DFT results

Mn5Fe3 (Cmmm) | DFT-r2SCAN (remark: doubtful) | formation energy from the elements 0.18 eV atom⁻¹
Mo2C (I4/mcm, no. 140) | DFT-HSE06 | formation energy from the elements 0.20 eV atom⁻¹ [experiment: Mo2C (phase not stated): formation enthalpy = -10.9 kcal/mol (298 K)]
B2 RuTi | RPA@PBEsol (remark: doubtful: it includes the strain energy of another functional's geometry) | formation energy from the elements -0.76 eV atom⁻¹ [experiment: formation enthalpy = -154 kJ/mol, or -0.798 eV per atom (by calorimetry)]
YAu2Sn2 (P4/nmm) | PET-OMat-S (machine-learned potential) | formation energy from the elements -0.48 eV atom⁻¹
AgHBr2 (I4/mcm, no. 140) | MACE-MPA-0 (machine-learned potential) | formation energy from the elements -0.35 eV atom⁻¹
Ga8NAs4Sb3 (R3m) | DFT-r2SCAN | formation energy from the elements -0.20 eV atom⁻¹
GaAl3Pd2Sc3 (P-6, no. 174) | r2SCAN+SOC | formation energy from the elements -0.85 eV atom⁻¹
TlNa2SbO4 (I-42m, no. 121) | BLYP (remark: doubtful: it includes the strain energy of another functional's geometry) | formation energy from the elements -1.38 eV atom⁻¹
Fe6BGe2 (P-62m, no. 189) | MACE-MPA-0 (machine-learned potential) | formation energy from the elements -0.15 eV atom⁻¹
HfPt3Si4 (Pm) | DFT-PBEsol | formation energy from the elements -0.62 eV atom⁻¹
MoCoGe (Pnma) | DFT-PBEsol | formation energy from the elements -0.22 eV atom⁻¹
Cu2BaSb2 (P4/nmm, no. 129) | DFT-PBEsol | formation energy from the elements -0.51 eV atom⁻¹
Hg3Mg3S4Se2 (P3m1, no. 156) | DFT-PBEsol | formation energy from the elements -0.74 eV atom⁻¹
BiHgBaNa (F-43m, no. 216) | DFT-r2SCAN | formation energy from the elements -0.75 eV atom⁻¹
Ge7S6Te (R-3m, no. 166) | DFT-r2SCAN | formation energy from the elements -0.11 eV atom⁻¹
Y2O (P-3m1, no. 164) | r2SCAN+rVV10 (remark: doubtful: it includes the strain energy of another functional's geometry) | formation energy from the elements -2.06 eV atom⁻¹
TeSe2 (Pa-3, no. 205) | rev-vdW-DF2 | formation energy from the elements 0.16 eV atom⁻¹
HfGe2SiO8 (Pmmn, no. 59) | DFT-PBEsol | formation energy from the elements -2.33 eV atom⁻¹
Sn4CuPt3Ba2 (P-4m2, no. 115) | DFT-r2SCAN | formation energy from the elements -0.75 eV atom⁻¹
Ga3Rh2RuSc3 (P-62m, no. 189) | DFT (LDA) (remark: doubtful: it includes the strain energy of another functional's geometry) | formation energy from the elements -0.81 eV atom⁻¹
TlNa2PTe4 (I-42m, no. 121) | DFT-r2SCAN | formation energy from the elements -0.45 eV atom⁻¹
SrFeAl2 (Cmcm) | MACE-MPA-0 (machine-learned potential) (remark: not the ground state) | formation energy from the elements -0.10 eV atom⁻¹
AlTa4Ge (I422, no. 97) | RPA@r2SCAN | formation energy from the elements -0.30 eV atom⁻¹
In8Al2P8BiSb (Pm) | DFT-HSE06 (remark: doubtful: it includes the strain energy of another functional's geometry) | formation energy from the elements -0.30 eV atom⁻¹
PbAgCs2Br5Cl (I4mm, no. 107) | LAK (remark: doubtful: it includes the strain energy of another functional's geometry) | formation energy from the elements -1.50 eV atom⁻¹
SnAg (Pm-3m, no. 221) | DFT (LDA) | formation energy from the elements 0.16 eV atom⁻¹
Be2SnPbBi4 (I-4) | DFT-PBEsol | formation energy from the elements 0.25 eV atom⁻¹
Ga2Ca6O (Fm-3m, no. 225) | DFT-PBEsol | formation energy from the elements -0.84 eV atom⁻¹
LaAuSbBi (Pmm2, no. 25) | MS2 (remark: doubtful: it includes the strain energy of another functional's geometry) | formation energy from the elements -0.77 eV atom⁻¹
NbTiSb (P4/nmm, no. 129) | SCAN+rVV10 | formation energy from the elements -0.39 eV atom⁻¹
Rb2TeCl4Br2 (I4/mmm, no. 139) | DFT-PBEsol | formation energy from the elements -1.29 eV atom⁻¹
PtSnTiS6 (R3, no. 146) | DFT (LDA) (remark: doubtful: it includes the strain energy of another functional's geometry) | formation energy from the elements -0.83 eV atom⁻¹